Computed values

Calculations on Bi1 Os1 Se1 in P2_1/c with r²SCAN yield a net spin moment of 0.00 μB per atom.

With r2SCAN+rVV10, we obtain for F32 Ge7 Hf3 Si1 Tc1 in Pm (remark: the magnetic order is undecided) a net spin moment of 0.11 μB per atom.

Calculations on Cu4 K1 Se3 in P4/mmm with r²SCAN yield a net spin moment of 0.00 μB per atom.

Calculations on Al2 Cd1 S4 in R3m with r2SCAN+rVV10 yield a net spin moment of 0.00 μB per atom.

Calculations on Pt2 Sn1 Tb1 in P6_3/mmc with r²SCAN (remark: 4f moments left out) yield a net spin moment of 0.00 μB per atom.

With r2SCAN+rVV10, we obtain for Bi4 Sb3 Te1 in Pm a net spin moment of 0.00 μB per atom.

Calculations on Ba1 O6 Rb2 Ti2 in I4/mmm with r²SCAN yield a net spin moment of 0.00 μB per atom.

Calculations on Ir2 S2 Sn1 Te1 in P2_1 with r2SCAN+rVV10 yield a net spin moment of 0.00 μB per atom.

With r2SCAN+rVV10, we obtain for Ni1 O3 Zn1 in R-3 a net spin moment of 0.00 μB per atom.

Calculations on Ba32Y15AgO48F16 in Cm with r²SCAN yield a net spin moment of 0.02 μB per atom.

Calculations on Ba1 Ca1 H4 in Pnma with r²SCAN yield a net spin moment of 0.00 μB per atom.

With r²SCAN, we obtain for Ca1 Ir1 O3 in C2/m (remark: the magnetic order is undecided) a net spin moment of 0.00 μB per atom. Experimentally, Ca1 Ir1 O3 (Cmcm) has a saturation moment per atom of 0.008 μB (polycrystal, 5 K, SQUID magnetometry).